crystal; space group; theory; result; measured
Al2VTi3; Cmmm, orthorhombic; r²SCAN; "magnetisation 0.098 T; spin polarisation at Fermi level -68 %"; -
Fe2YO4; P-1, triclinic; r²SCAN; Curie Weiss temperature -280 K; Fe2YO4 (R-3m): Curie-Weiss temperature -400 K (single crystal, oxygen-deficient, non-stoichiometric, magnetic susceptibility)
SrZn4; I4/mmm; r²SCAN; "wavelength (dip in reflectance) 600 nm; reflectance (dip in reflectance) 67 %"; -
InNbTa; I4mm, tetragonal; r²SCAN; "nearest neighbours (Ta–Nb) 2.80 Å; nearest neighbours (Nb–In) 3.00 Å"; -
Fr2YbInI6; Fm-3m; r2SCAN+rVV10; "field gradient Vzz (I) 24.9 ×10²¹ V/m²; field gradient's asymmetry (I) 0.01; quadrupole coupling size (I) 415 MHz; highest NQR line (I) 124 MHz"; -
GaRuSc; P-62m, hexagonal; r²SCAN; "mean Bader charge (Sc) 1.53 e; mean Bader charge (Ru) -1.40 e; mean Bader charge (Ga) -0.13 e"; -
IrNiTa; C2/m, monoclinic; r²SCAN; "mean Bader basin volume (Ta) 12.2 Å³; mean Bader basin volume (Ni) 11.8 Å³; mean Bader basin volume (Ir) 18.8 Å³"; -
Ce2SCl4; C2/c, monoclinic; r2SCAN+U; "distance to the next valence band of its spin 0.00 eV; distance to the valence top of the other spin 1.00 eV"; -
Ni3TiHf2; Pmmn, orthorhombic; r²SCAN; "absorption of a small sphere in water (400 to 700 nm) 13 μm²/μm³; absorption of a small sphere in water (700 to 1350 nm) 5.2 μm²/μm³"; -
InIr3Ba3; Cmcm, orthorhombic; r²SCAN; "interband ε2 (3 eV) 12; interband ε2 (5 eV) 5.5"; -
MnTeO3; Pnma, orthorhombic; r2SCAN+U; "field gradient Vzz (Mn) 4.24 ×10²¹ V/m²; field gradient's asymmetry (Mn) 0.32; quadrupole coupling size (Mn) 33.8 MHz; highest NQR line (Mn) 9.95 MHz; field gradient Vzz (Te) -43.7 ×10²¹ V/m²; field gradient's asymmetry (Te) 0.19"; -
Y2Pd3CuSi4; P-4m2; r²SCAN; "electrons per atom (filled shells, Si 3p) 3.0; band centre from the Fermi level (filled shells, Si 3p) -3.60 eV"; -
Ba5Te4S; Immm; r2SCAN+rVV10; calculated band gap 1.88 eV; -
Sn4CuPt3Ca2; P-4m2, tetragonal; r²SCAN; "electrons per atom (filled shells, Pt 5d) 9.1; band centre from the Fermi level (filled shells, Pt 5d) -3.62 eV; electrons per atom (filled shells, Cu 3d) 9.8; band centre from the Fermi level (filled shells, Cu 3d) -3.13 eV; electrons per atom (filled shells, Sn 5s) 1.5; band centre from the Fermi level (filled shells, Sn 5s) -7.85 eV"; -
CH4O2N2; P2_12_12_1, orthorhombic; r2SCAN+rVV10; volume 7.9 Å³/atom; volume 8.18 Å³/atom (100 K, diffraction)
YbB4O7; Pmn2_1, orthorhombic; r²SCAN; "nearest neighbours (B–O) 1.42 Å; nearest neighbours (Yb–O) 2.45 Å"; -
C36H22F10; P-1; r2SCAN+rVV10; "electrons per atom (filled shells, C 2p) 2.6; band centre from the valence band top (filled shells, C 2p) -5.56 eV; electrons per atom (filled shells, H 1s) 0.7; band centre from the valence band top (filled shells, H 1s) -6.31 eV; electrons per atom (filled shells, F 2p) 5.0; band centre from the valence band top (filled shells, F 2p) -7.24 eV"; -
Cd5B3O9Cl; Cm, monoclinic; r²SCAN; "field gradient Vzz (Cl) 4.62 ×10²¹ V/m²; field gradient's asymmetry (Cl) 0.52; quadrupole coupling size (Cl) 9.13 MHz; highest NQR line (Cl) 4.76 MHz"; -
BSe; P-3m1, trigonal; r2SCAN+rVV10 shifted to the HSE06 gap; "refractive index at long wavelengths 2.57; electronic permittivity 6.61; refractive index at 589 nm 2.69; birefringence at long wavelengths 0.456; birefringence at 589 nm 0.513; Abbe number 19"; -
Zr6SnO2F22; P63mc; r²SCAN; hole mass (in the ab plane) 15 m_e; -
Ga2Rh2La; P4/nmm, tetragonal; r²SCAN; "mean Bader basin volume (La) 21.2 Å³; mean Bader basin volume (Rh) 21.4 Å³; mean Bader basin volume (Ga) 15.1 Å³"; -
AuAg; Pmmn, orthorhombic; HSE06; calculated band gap 0.00 eV; -
GaCrNbC; P-3m1, trigonal; r²SCAN; "permittivity at 633 nm (ε1) 8.0; permittivity at 633 nm (ε2) 21"; -
Ca2Bi3; Pnna; r2SCAN+rVV10; "plasma frequency 3.14 eV; rms Fermi velocity 7.00 ×10⁵ m/s; resistivity times mean free path 37.0 ×10⁻¹⁶ Ω m²; lowest plasma frequency 1.81 eV; highest plasma frequency 3.71 eV; resistivity times mean free path along best axis 27.7 ×10⁻¹⁶ Ω m²"; -